Simulation summary

compound & symmetry & case & theory & V/N [Å3/atom] & experiment \\
\hline
Y3ScO6 & R-3 & uniaxial [0001] strain of +4.5% & DFT-r2SCAN & 14.4 & - \\
NaAlSiO4 & I-4 & I-4 ordering, 100% unlike pairs & SevenNet-l3i5 (machine-learned potential) & 13.8 & NaAlSiO4 (P32): volume 13.44 Å³/atom (300 K, diffraction) \\